Relaxed structures from a DFT study of Cd on Hf's site in HfZrO4 (Cmmm)

They can include metastable forms and reference structures, such as a clean host or a free molecule. Learned potentials proposed many of the starting structures, and made any amorphous part.

A periodic cell (CdHf11O48Zr12, charge -1, net moment 1 μB), relaxed in HSE06:
72
Lattice="6.855 -6.8707 0 -6.855 -6.8707 0 0 0 -9.7154" pbc="T T T"
O -1.336 -10.31 -9.693
O 1.329 -10.308 -9.693
O -4.665 -6.858 -9.71
O 4.658 -6.857 -9.711
Zr -0.003 -10.127 -8.101
O -3.425 -8.982 -8.094
O 3.42 -8.982 -8.094
O -0.005 -8.136 -8.1
Zr -3.43 -6.872 -8.121
Zr 3.424 -6.872 -8.121
O -0.003 -5.534 -8.094
O -3.421 -4.762 -8.1
O 3.412 -4.762 -8.101
Zr -0.004 -3.418 -8.094
O -0.005 -12.318 -7.921
O -0.005 -1.426 -7.928
O -1.34 -10.287 -6.5
O 1.333 -10.285 -6.499
O -2.091 -6.86 -6.464
O 2.084 -6.862 -6.465
O -4.779 -6.842 -6.497
Hf -0.003 -6.823 -6.461
O 4.772 -6.841 -6.497
O -1.346 -3.496 -6.458
O 1.339 -3.494 -6.458
Hf -3.423 -3.445 -6.482
Hf 3.416 -3.446 -6.482
Hf -0.003 -0.135 -6.392
O -0.003 -12.42 -4.859
Zr -0.003 -10.345 -4.868
O -3.461 -8.973 -4.875
O 3.456 -8.973 -4.875
O -0.004 -8.215 -4.891
Zr -3.424 -6.865 -4.858
Zr 3.417 -6.865 -4.858
O -3.47 -4.763 -4.859
O 3.461 -4.763 -4.859
O -0.003 -5.563 -4.836
Zr -0.004 -3.48 -4.844
O -0.004 -1.38 -4.82
O -1.34 -10.257 -3.261
O 1.333 -10.255 -3.261
O -2.094 -6.885 -3.26
O 2.086 -6.886 -3.26
O -1.354 -3.499 -3.258
O 1.347 -3.497 -3.258
Hf -0.004 -13.721 -3.188
Hf -3.429 -10.296 -3.245
Hf 3.422 -10.296 -3.245
O -4.753 -6.872 -3.245
Hf -0.004 -6.936 -3.24
O 4.745 -6.87 -3.245
O -0.002 -12.324 -1.757
O -0.005 -1.443 -1.809
O -0.003 -5.556 -1.661
Zr -0.004 -10.34 -1.623
O -3.427 -8.98 -1.62
O 3.421 -8.98 -1.62
O -0.005 -8.198 -1.6
Zr -3.451 -6.866 -1.609
Zr 3.443 -6.866 -1.608
O -3.439 -4.755 -1.63
O 3.43 -4.755 -1.63
Zr -0.003 -3.424 -1.633
O -2.072 -6.863 -0.006
O 2.065 -6.864 -0.006
Hf -0.003 -6.801 -0.034
Hf -3.424 -3.44 -0.004
O -1.34 -3.445 -0.005
O 1.332 -3.443 -0.005
Hf 3.417 -3.439 -0.004
Cd -0.003 -0.102 -0.025

A periodic cell (CdHf11O48Zr12, charge +2), relaxed in HSE06 with forces of up to 0.40 eV/Å left:
72
Lattice="6.855 -6.8707 0 -6.855 -6.8707 0 0 0 -9.7154" pbc="T T T"
O -1.352 -10.394 -9.683
O -2.219 -6.827 -9.679
O -4.896 -5.666 -8.717
O -3.794 -4.89 -8.167
O 0.732 -12.344 -8.119
Zr -0.01 -10.129 -8.12
O -3.445 -9.03 -8.116
O 3.434 -9.022 -8.106
O -0.126 -8.148 -8.102
Zr 3.409 -6.884 -8.128
O -0.025 -5.558 -8.104
O 3.356 -4.799 -8.106
Zr -0.019 -3.44 -8.109
O 0.066 -1.391 -8.006
Zr -3.207 -7.088 -7.926
O -1.347 -10.421 -6.552
O 1.313 -10.193 -6.487
O -4.696 -6.995 -6.485
O 2.13 -6.912 -6.451
O 4.823 -6.826 -6.543
O -1.409 -3.526 -6.517
O 1.31 -3.509 -6.473
Hf 3.385 -3.522 -6.463
Hf 3.372 -10.195 -6.404
O -2.05 -6.85 -6.404
Hf 0.092 -6.829 -6.448
Hf 0.047 -0.147 -6.415
O 0.08 -12.443 -4.899
Zr -0.048 -10.346 -4.874
O -3.428 -8.986 -4.895
O -0.021 -8.228 -4.898
Zr -3.512 -6.87 -4.859
Zr 3.525 -6.84 -4.863
O -3.514 -4.766 -4.904
Zr -0.05 -3.5 -4.861
O 0.02 -1.37 -4.865
O 3.468 -8.972 -4.847
O 0.019 -5.576 -4.848
O 3.44 -4.772 -4.841
Hf -3.468 -10.257 -3.254
O -1.37 -10.307 -3.254
O 1.302 -10.273 -3.268
Hf 0.089 -6.959 -3.26
O -2.052 -6.869 -3.319
O 2.123 -6.898 -3.298
Hf -3.471 -3.495 -3.254
O -1.387 -3.529 -3.27
O 1.315 -3.509 -3.284
Hf 0.032 -13.706 -3.189
O -4.689 -6.878 -3.192
O 4.791 -6.842 -3.233
Zr -3.195 -6.862 -1.771
O 0.046 -1.464 -1.837
O 0.091 -12.382 -1.679
O 3.429 -8.966 -1.692
O -0.057 -5.588 -1.665
O 3.396 -4.751 -1.662
Zr -0.018 -3.461 -1.654
Zr -0.029 -10.372 -1.629
O -3.467 -8.929 -1.574
O -0.111 -8.204 -1.616
Zr 3.417 -6.83 -1.644
O -3.486 -4.785 -1.592
Hf 3.403 -10.164 -0.111
Cd -0.155 -0.218 -0.082
O 1.319 -10.154 -0.021
O 2.028 -6.907 -0.025
O 4.602 -6.85 -0.016
Hf -0.002 -6.828 -0.043
O -1.385 -3.461 -0.003
O 1.309 -3.479 -0.022
Hf 3.398 -3.516 -0.027

A periodic cell (CdHf11O48Zr12, charge -1, net moment 1 μB), relaxed in HSE06:
72
Lattice="6.855 -6.8707 0 -6.855 -6.8707 0 0 0 -9.7154" pbc="T T T"
O -4.645 -6.872 -9.714
O 2.059 -6.872 -9.714
Zr -0.002 -10.296 -8.098
O -3.417 -8.986 -8.093
O 3.414 -8.985 -8.094
O -0.007 -8.199 -8.093
Zr -3.434 -6.872 -8.114
Zr 3.436 -6.872 -8.113
O -0.006 -5.545 -8.093
O -3.418 -4.758 -8.093
O 3.414 -4.758 -8.094
Zr -0.002 -3.447 -8.098
O -0.013 -12.358 -7.994
O -0.014 -1.385 -7.994
O -1.341 -10.289 -6.472
O 1.334 -10.286 -6.473
Hf 3.424 -10.307 -6.477
O -4.754 -6.872 -6.478
O -2.084 -6.871 -6.463
Hf -0.002 -6.872 -6.47
O 2.079 -6.872 -6.464
O 4.748 -6.871 -6.473
O -1.341 -3.455 -6.472
O 1.334 -3.457 -6.473
Hf 3.424 -3.437 -6.477
Hf -0.002 -0.001 -6.483
O -0.003 -12.402 -4.859
Zr -0.004 -10.318 -4.859
O -3.445 -8.979 -4.86
O 3.439 -8.979 -4.859
O -0.004 -8.205 -4.859
Zr -3.421 -6.872 -4.86
Zr 3.414 -6.872 -4.859
O -0.003 -5.539 -4.859
O -3.446 -4.765 -4.86
O 3.438 -4.765 -4.859
Zr -0.003 -3.426 -4.859
O -0.004 -1.342 -4.859
O -2.086 -6.871 -3.254
O 2.077 -6.872 -3.256
O -1.341 -10.286 -3.245
O 1.334 -10.289 -3.246
Hf 3.424 -10.308 -3.241
O -4.755 -6.872 -3.245
Hf -0.005 -6.872 -3.249
O 4.747 -6.871 -3.24
Hf 6.85 -6.872 -3.235
O -1.341 -3.458 -3.245
O 1.334 -3.454 -3.246
Hf 3.424 -3.436 -3.242
O 0.007 -12.358 -1.725
O 0.006 -1.385 -1.725
Zr -0.005 -10.297 -1.621
O -3.421 -8.985 -1.625
O 3.411 -8.986 -1.625
O -0.001 -8.199 -1.626
Zr -3.443 -6.872 -1.605
Zr 3.427 -6.872 -1.605
O 0 -5.545 -1.625
O -3.421 -4.759 -1.625
O 3.41 -4.758 -1.625
Zr -0.005 -3.447 -1.621
O -1.338 -10.301 -0.003
O 1.33 -10.301 0
Hf 3.424 -10.307 -0.002
O -2.066 -6.871 -0.004
Hf -0.004 -6.872 -0.002
O 4.637 -6.871 -0.005
Cd 6.851 -6.872 -0.002
O -1.338 -3.443 -0.003
O 1.33 -3.442 0
Hf 3.424 -3.436 -0.002

A periodic cell (CdHf11O48Zr12, charge +1, net moment 1 μB), relaxed in HSE06 with forces of up to 0.24 eV/Å left:
72
Lattice="6.855 -6.8707 0 -6.855 -6.8707 0 0 0 -9.7154" pbc="T T T"
O -1.337 -10.351 -9.691
O -2.217 -6.868 -9.706
O 4.572 -6.826 -9.711
O -5.319 -5.963 -8.884
O 0.551 -12.43 -8.122
Zr 0.006 -10.116 -8.127
O 3.41 -8.971 -8.096
O -3.469 -8.94 -8.129
O -0.065 -8.149 -8.101
Zr 3.363 -6.861 -8.119
O -0.052 -5.56 -8.108
O -3.355 -4.761 -8.089
O 3.382 -4.755 -8.101
Zr 0 -3.447 -8.101
Zr -3.306 -6.864 -7.959
O 0.032 -1.412 -7.987
O -1.328 -10.375 -6.55
O 1.332 -10.294 -6.515
Hf 3.432 -10.289 -6.476
O -4.749 -6.926 -6.458
Hf 0.051 -6.826 -6.452
O 4.795 -6.84 -6.536
O -1.338 -3.465 -6.47
O 1.334 -3.499 -6.469
Hf 3.409 -3.442 -6.487
O -2.086 -6.86 -6.434
O 2.094 -6.871 -6.444
Hf 0 -0.19 -6.396
O 0.034 -12.451 -4.904
Zr -0.013 -10.361 -4.886
O -3.433 -8.976 -4.872
O 3.463 -8.968 -4.86
O -0.007 -8.238 -4.914
Zr -3.516 -6.866 -4.87
Zr 3.501 -6.863 -4.867
O -3.469 -4.771 -4.869
O 3.458 -4.765 -4.875
O -0.001 -5.587 -4.84
Zr -0.016 -3.509 -4.849
O 0.021 -1.387 -4.836
O -1.341 -10.311 -3.264
O 1.323 -10.284 -3.268
Hf 0.078 -6.986 -3.265
O -2.054 -6.894 -3.321
O 2.107 -6.897 -3.29
O -1.359 -3.522 -3.26
O 1.348 -3.541 -3.277
Hf 3.42 -3.435 -3.258
Hf 0.017 -13.696 -3.2
Hf 3.416 -10.301 -3.249
O -4.707 -6.859 -3.203
O 4.772 -6.856 -3.225
O 0.083 -1.489 -1.888
Zr -3.209 -6.867 -1.781
O 0.035 -12.392 -1.688
O -0.066 -5.604 -1.674
Zr 0.011 -3.484 -1.654
Zr -0.003 -10.39 -1.628
O 3.436 -8.98 -1.634
O -3.467 -8.935 -1.606
O -0.083 -8.215 -1.613
Zr 3.396 -6.86 -1.627
O -3.468 -4.802 -1.602
O 3.413 -4.752 -1.638
Cd -0.238 -0.364 -0.127
Hf 3.432 -10.292 -0.008
O 1.333 -10.219 -0.007
O 2.003 -6.872 -0.02
Hf -0.029 -6.833 -0.045
O 1.327 -3.478 -0.016
Hf 3.416 -3.451 -0.011
O -1.332 -3.418 -0.024

A periodic cell (CdHf11O48Zr12), relaxed in DD-RSH-CAM with forces of up to 0.15 eV/Å left:
72
Lattice="6.855 -6.8707 0 -6.855 -6.8707 0 0 0 -9.7154" pbc="T T T"
O -1.312 -10.343 -9.685
O -2.25 -6.868 -9.707
O 4.573 -6.832 -9.71
Hf -3.401 -3.417 -9.712
O -5.306 -6.22 -8.869
O 0.524 -12.451 -8.076
Zr 0.074 -10.219 -8.119
O 3.408 -8.955 -8.098
O -3.47 -8.93 -8.122
O -0.016 -8.202 -8.105
Zr 3.355 -6.85 -8.124
O -0.047 -5.587 -8.111
O -3.316 -4.709 -8.066
O 3.39 -4.737 -8.106
Zr 0.009 -3.464 -8.095
Zr -3.427 -6.806 -8.005
O -0.059 -1.464 -7.93
O -1.304 -10.38 -6.555
Hf -3.427 -10.288 -6.495
Hf 3.457 -10.269 -6.469
O 1.352 -10.244 -6.468
Hf 0.013 -6.858 -6.464
O -2.121 -6.839 -6.476
O 4.761 -6.815 -6.533
O -1.322 -3.49 -6.452
O 1.349 -3.503 -6.469
Hf -0.007 -0.123 -6.453
O -4.757 -6.933 -6.397
O 2.08 -6.865 -6.447
O 0.006 -12.431 -4.893
Zr -0.003 -10.352 -4.877
O -3.408 -8.969 -4.869
O -0.036 -8.222 -4.891
Zr -3.471 -6.853 -4.883
Zr 3.483 -6.844 -4.876
O -0.004 -5.584 -4.858
O -3.457 -4.751 -4.862
O 3.465 -4.746 -4.874
Zr 0 -3.481 -4.856
O 0.006 -1.37 -4.872
O 3.484 -8.951 -4.847
Hf -3.421 -10.298 -3.256
O -1.334 -10.29 -3.258
O 1.332 -10.268 -3.268
O -2.055 -6.871 -3.287
Hf 0.08 -6.941 -3.26
O 2.108 -6.876 -3.281
O -1.342 -3.518 -3.263
O 1.355 -3.531 -3.274
Hf 0.007 -13.722 -3.226
Hf 3.429 -10.285 -3.245
O -4.71 -6.859 -3.226
O 4.753 -6.852 -3.236
O 0.049 -1.481 -1.879
O 0.013 -12.367 -1.761
Zr -3.247 -6.847 -1.785
Zr 0.001 -10.39 -1.632
O 3.446 -8.973 -1.629
O -3.46 -8.928 -1.608
O -0.067 -8.206 -1.627
Zr 3.413 -6.852 -1.62
O -0.056 -5.6 -1.646
O -3.45 -4.78 -1.607
O 3.427 -4.735 -1.631
Zr 0.019 -3.472 -1.649
Cd -0.191 -0.31 -0.099
Hf -3.417 -10.295 -0.004
O 1.356 -10.258 -0.021
Hf -0.04 -6.879 -0.031
O 2.003 -6.866 -0.027
O 1.335 -3.451 -0.013
O -1.315 -3.424 -0.028

A periodic cell (CdHf11O48Zr12, charge -1, net moment 1 μB), relaxed in DD-RSH-CAM with forces of up to 0.35 eV/Å left:
72
Lattice="6.855 -6.8707 0 -6.855 -6.8707 0 0 0 -9.7154" pbc="T T T"
O -4.654 -6.887 -9.708
O 4.647 -6.887 -9.709
O -1.33 -3.443 -9.696
O 1.323 -3.444 -9.695
Zr -0.003 -10.322 -8.092
O -3.425 -8.985 -8.098
O 3.418 -8.985 -8.097
O -0.004 -8.21 -8.092
Zr -3.43 -6.872 -8.118
Zr 3.424 -6.872 -8.118
O -0.004 -5.608 -8.098
O -3.422 -4.76 -8.095
O 3.416 -4.76 -8.095
Zr -0.004 -3.621 -8.105
O -0.006 -12.323 -7.931
O -0.004 -1.425 -7.916
Hf -3.426 -10.303 -6.481
O -1.341 -10.257 -6.458
O 1.335 -10.257 -6.459
Hf 3.419 -10.303 -6.481
O -4.768 -6.887 -6.492
O -2.093 -6.884 -6.462
Hf -0.004 -6.92 -6.459
O 2.087 -6.884 -6.463
O 4.761 -6.888 -6.491
O -1.334 -3.465 -6.499
O 1.327 -3.464 -6.5
Hf -0.004 -13.601 -6.402
O -3.464 -8.984 -4.861
O 3.456 -8.984 -4.861
Zr -3.427 -6.878 -4.858
Zr 3.42 -6.878 -4.857
O -0.003 -5.536 -4.887
O -3.455 -4.767 -4.869
O 3.448 -4.767 -4.869
Zr -0.004 -3.401 -4.872
O -0.004 -1.321 -4.862
O -0.004 -12.368 -4.82
Zr -0.004 -10.264 -4.845
O -0.004 -8.183 -4.842
O -1.35 -10.248 -3.257
O 1.341 -10.248 -3.257
O -2.097 -6.861 -3.258
O 2.09 -6.861 -3.258
O -1.334 -3.482 -3.26
O 1.326 -3.482 -3.261
O -4.747 -6.877 -3.242
O 4.74 -6.877 -3.241
Hf -0.004 -6.816 -3.239
Hf -3.426 -3.444 -3.243
Hf 3.419 -3.444 -3.243
Hf -0.003 -0.028 -3.195
O -0.001 -12.3 -1.814
O -0.001 -1.419 -1.756
O -0.003 -8.185 -1.655
Zr -0.003 -10.32 -1.633
O -3.436 -8.991 -1.626
O 3.428 -8.991 -1.626
Zr -3.448 -6.877 -1.606
Zr 3.439 -6.877 -1.606
O -0.003 -5.556 -1.604
O -3.43 -4.761 -1.621
O 3.422 -4.761 -1.621
Zr -0.003 -3.406 -1.626
Cd -0.003 -13.632 -0.027
Hf -3.427 -10.306 -0.003
O -1.335 -10.302 -0.003
O 1.328 -10.302 -0.002
Hf 3.42 -10.306 -0.003
O -2.073 -6.882 -0.004
Hf -0.004 -6.941 -0.033
O 2.066 -6.882 -0.004

A periodic cell (CdHf11O48Zr12, charge -2), relaxed in DD-RSH-CAM:
72
Lattice="6.855 -6.8707 0 -6.855 -6.8707 0 0 0 -9.7154" pbc="T T T"
Zr -0.003 -10.332 -8.092
O -3.429 -8.987 -8.094
O 3.425 -8.987 -8.095
O -0.005 -8.191 -8.093
Zr -3.442 -6.873 -8.113
Zr 3.431 -6.873 -8.112
O -0.002 -5.553 -8.093
O -3.435 -4.757 -8.095
O 3.422 -4.757 -8.095
Zr -0.004 -3.41 -8.091
O 0.002 -12.315 -7.921
O -0.007 -1.429 -7.92
O -1.346 -10.257 -6.462
O 1.34 -10.252 -6.461
Hf 3.423 -10.308 -6.476
O -4.742 -6.875 -6.476
O -2.094 -6.871 -6.463
Hf -0.004 -6.871 -6.481
O 2.087 -6.873 -6.464
O 4.735 -6.869 -6.478
Hf 6.851 -6.871 -6.496
O -1.346 -3.491 -6.462
O 1.339 -3.488 -6.462
Hf 3.424 -3.438 -6.476
O -0.003 -12.395 -4.86
Zr -0.004 -10.314 -4.86
O -3.458 -8.981 -4.859
O 3.454 -8.981 -4.859
O -0.005 -8.194 -4.859
Zr -3.424 -6.874 -4.859
Zr 3.419 -6.872 -4.86
O -0.003 -5.549 -4.859
O -3.461 -4.764 -4.859
O 3.452 -4.764 -4.859
Zr -0.004 -3.428 -4.859
O -0.004 -1.348 -4.859
O -1.346 -10.256 -3.257
O 1.339 -10.253 -3.257
O -2.094 -6.871 -3.254
O 2.087 -6.873 -3.254
O -1.347 -3.49 -3.257
O 1.339 -3.488 -3.257
Hf 3.424 -10.308 -3.243
O -4.742 -6.873 -3.242
Hf -0.003 -6.871 -3.238
O 4.735 -6.87 -3.242
Hf 6.852 -6.871 -3.223
Hf 3.424 -3.438 -3.243
O -0.001 -12.314 -1.797
O -0.006 -1.429 -1.799
Zr -0.003 -10.331 -1.627
O -3.428 -8.987 -1.624
O 3.426 -8.987 -1.624
O -0.005 -8.19 -1.625
Zr -3.439 -6.872 -1.606
Zr 3.433 -6.872 -1.606
O -0.002 -5.552 -1.625
O -3.433 -4.757 -1.623
O 3.423 -4.757 -1.623
Zr -0.003 -3.41 -1.627
O -1.338 -10.308 -0.001
O 1.331 -10.303 -0.002
Hf 3.424 -10.307 -0.001
O -4.641 -6.878 -0.001
O -2.075 -6.868 -0.001
Hf -0.004 -6.87 -0.002
O 2.068 -6.874 -0.002
O 4.634 -6.871 -0.001
Cd 6.851 -6.868 -0.002
O -1.339 -3.439 -0.002
O 1.332 -3.436 -0.001
Hf 3.424 -3.437 -0.002

A periodic cell (CdHf11O48Zr12, charge -1, net moment 1 μB), relaxed in DD-RSH-CAM with forces of up to 0.11 eV/Å left:
72
Lattice="6.855 -6.8707 0 -6.855 -6.8707 0 0 0 -9.7154" pbc="T T T"
O -1.331 -10.301 -9.692
O 1.324 -10.3 -9.692
O -4.651 -6.861 -9.71
O 4.644 -6.86 -9.71
Zr -0.004 -10.112 -8.101
O -3.424 -8.985 -8.094
O 3.418 -8.984 -8.094
O -0.005 -8.13 -8.099
Zr -3.429 -6.873 -8.119
Zr 3.423 -6.873 -8.119
O -0.003 -5.536 -8.093
O -3.424 -4.759 -8.1
O 3.416 -4.759 -8.1
Zr -0.004 -3.419 -8.093
O -0.003 -12.321 -7.935
O -0.005 -1.429 -7.925
O -1.335 -10.282 -6.502
O 1.328 -10.281 -6.502
O -2.094 -6.86 -6.462
O 2.087 -6.861 -6.463
O -4.775 -6.85 -6.495
Hf -0.003 -6.821 -6.458
O 4.767 -6.848 -6.495
O -1.342 -3.491 -6.458
O 1.335 -3.49 -6.458
Hf -3.425 -3.445 -6.481
Hf 3.418 -3.445 -6.481
Hf -0.003 -0.143 -6.391
O -0.003 -12.425 -4.863
Zr -0.003 -10.345 -4.872
O -3.458 -8.976 -4.873
O 3.452 -8.976 -4.873
O -0.004 -8.211 -4.889
Zr -3.425 -6.866 -4.857
Zr 3.418 -6.866 -4.857
O -3.467 -4.761 -4.859
O 3.458 -4.761 -4.859
O -0.003 -5.563 -4.837
Zr -0.004 -3.481 -4.843
O -0.004 -1.379 -4.822
O -1.335 -10.262 -3.262
O 1.327 -10.261 -3.262
O -2.097 -6.884 -3.261
O 2.09 -6.885 -3.261
O -1.349 -3.497 -3.259
O 1.342 -3.496 -3.258
Hf -0.004 -13.719 -3.188
Hf -3.428 -10.299 -3.244
Hf 3.422 -10.298 -3.244
O -4.746 -6.872 -3.242
Hf -0.004 -6.932 -3.239
O 4.739 -6.87 -3.242
O -0.002 -12.324 -1.761
O -0.005 -1.445 -1.816
O -0.003 -5.557 -1.658
Zr -0.004 -10.343 -1.623
O -3.427 -8.984 -1.621
O 3.421 -8.984 -1.621
O -0.004 -8.194 -1.603
Zr -3.446 -6.867 -1.607
Zr 3.439 -6.867 -1.607
O -3.438 -4.753 -1.628
O 3.43 -4.753 -1.628
Zr -0.004 -3.422 -1.634
O -2.072 -6.861 -0.004
O 2.065 -6.862 -0.004
Hf -0.003 -6.799 -0.035
Hf -3.425 -3.44 -0.003
O -1.336 -3.443 -0.005
O 1.329 -3.442 -0.005
Hf 3.418 -3.44 -0.003
Cd -0.004 -0.114 -0.033

A periodic cell (CdHf11O48Zr12, charge +2), relaxed in DD-RSH-CAM with forces of up to 0.27 eV/Å left:
72
Lattice="6.855 -6.8707 0 -6.855 -6.8707 0 0 0 -9.7154" pbc="T T T"
O -1.341 -10.382 -9.681
O -2.234 -6.837 -9.677
O -4.9 -5.677 -8.699
O -3.822 -4.905 -8.184
O 0.727 -12.343 -8.107
Zr 0.005 -10.123 -8.118
O -3.444 -9.034 -8.114
O 3.425 -9.035 -8.105
O -0.107 -8.149 -8.105
Zr 3.403 -6.887 -8.126
O -0.026 -5.559 -8.103
O 3.367 -4.8 -8.107
Zr -0.016 -3.436 -8.109
O 0.061 -1.39 -8.002
Zr -3.224 -7.093 -7.928
O -1.337 -10.408 -6.552
O 1.315 -10.187 -6.476
O -4.694 -6.997 -6.474
O 2.13 -6.906 -6.452
O 4.812 -6.837 -6.542
O -1.4 -3.517 -6.514
O 1.311 -3.509 -6.475
Hf 3.389 -3.524 -6.465
Hf 3.376 -10.195 -6.397
O -2.058 -6.859 -6.419
Hf 0.088 -6.834 -6.449
Hf 0.046 -0.145 -6.415
O 0.068 -12.442 -4.897
Zr -0.041 -10.342 -4.874
O -3.427 -8.992 -4.891
O 3.464 -8.973 -4.851
O -0.019 -8.221 -4.893
Zr -3.504 -6.875 -4.861
Zr 3.52 -6.84 -4.863
O 0.015 -5.574 -4.853
O -3.503 -4.768 -4.901
Zr -0.042 -3.498 -4.864
O 0.02 -1.367 -4.869
O 3.445 -4.772 -4.845
Hf -3.461 -10.265 -3.254
O -1.363 -10.3 -3.257
O 1.303 -10.278 -3.268
Hf 0.089 -6.951 -3.261
O -2.056 -6.872 -3.313
O 2.125 -6.894 -3.297
Hf -3.465 -3.493 -3.259
O -1.376 -3.52 -3.272
O 1.315 -3.504 -3.281
Hf 0.026 -13.713 -3.194
O -4.683 -6.879 -3.197
O 4.779 -6.849 -3.233
Zr -3.197 -6.866 -1.771
O 0.044 -1.456 -1.827
O 0.072 -12.377 -1.698
O 3.421 -8.975 -1.689
O -0.057 -5.586 -1.661
O 3.402 -4.752 -1.657
Zr -0.014 -3.453 -1.655
Zr -0.029 -10.368 -1.631
O -3.457 -8.935 -1.581
O -0.102 -8.196 -1.619
Zr 3.412 -6.835 -1.645
O -3.474 -4.784 -1.602
Hf 3.407 -10.171 -0.111
Cd -0.172 -0.193 -0.075
O 1.318 -10.17 -0.027
O 2.027 -6.9 -0.024
O 4.582 -6.866 -0.015
Hf 0 -6.825 -0.042
O -1.378 -3.456 -0.003
O 1.31 -3.475 -0.022
Hf 3.405 -3.515 -0.026

A periodic cell (CdHf11O48Zr12, charge +1, net moment 1 μB), relaxed in DD-RSH-CAM with forces of up to 0.34 eV/Å left:
72
Lattice="6.855 -6.8707 0 -6.855 -6.8707 0 0 0 -9.7154" pbc="T T T"
O -1.326 -10.346 -9.692
O -2.235 -6.869 -9.712
O -5.342 -5.956 -8.86
O 0.533 -12.435 -8.115
Zr 0.012 -10.11 -8.127
O 3.409 -8.972 -8.099
O -3.465 -8.94 -8.128
O -0.06 -8.15 -8.104
Zr 3.362 -6.861 -8.12
O -0.053 -5.566 -8.107
O -3.352 -4.761 -8.09
O 3.387 -4.751 -8.104
Zr 0.003 -3.454 -8.1
Zr -3.3 -6.862 -7.955
O 0.031 -1.42 -7.974
O -1.32 -10.369 -6.548
O 1.33 -10.292 -6.513
Hf 3.438 -10.287 -6.479
O -4.742 -6.925 -6.451
Hf 0.053 -6.831 -6.453
O 4.786 -6.841 -6.534
O -1.331 -3.471 -6.468
O 1.332 -3.501 -6.471
Hf 3.41 -3.447 -6.487
O -2.092 -6.866 -6.436
O 2.096 -6.87 -6.449
Hf -0.005 -0.19 -6.396
O 0.029 -12.455 -4.901
Zr -0.007 -10.359 -4.884
O -3.432 -8.977 -4.874
O 3.465 -8.973 -4.859
O -0.006 -8.233 -4.91
Zr -3.514 -6.866 -4.857
Zr 3.497 -6.864 -4.87
O -3.468 -4.768 -4.873
O 3.466 -4.761 -4.875
O 0 -5.588 -4.847
Zr -0.011 -3.508 -4.849
O 0.021 -1.382 -4.84
O -1.335 -10.305 -3.266
O 1.322 -10.288 -3.268
Hf 0.08 -6.978 -3.265
O -2.049 -6.892 -3.321
O 2.111 -6.894 -3.288
O -1.351 -3.526 -3.263
O 1.345 -3.543 -3.275
Hf 3.423 -3.437 -3.258
Hf 0.007 -13.705 -3.198
Hf 3.42 -10.304 -3.249
O -4.711 -6.857 -3.205
O 4.759 -6.858 -3.229
O 0.076 -1.49 -1.887
Zr -3.206 -6.866 -1.8
O 0.027 -12.39 -1.702
O -0.063 -5.604 -1.668
Zr 0.013 -3.483 -1.658
Zr 0 -10.391 -1.632
O 3.431 -8.985 -1.635
O -3.46 -8.935 -1.606
O -0.078 -8.209 -1.617
Zr 3.392 -6.861 -1.627
O -3.461 -4.799 -1.599
O 3.414 -4.748 -1.638
Cd -0.248 -0.369 -0.124
Hf 3.439 -10.286 -0.007
O 1.33 -10.234 -0.006
O 2 -6.869 -0.019
Hf -0.03 -6.835 -0.045
O 4.557 -6.829 0.001
O 1.327 -3.466 -0.016
Hf 3.422 -3.453 -0.012
O -1.324 -3.41 -0.024
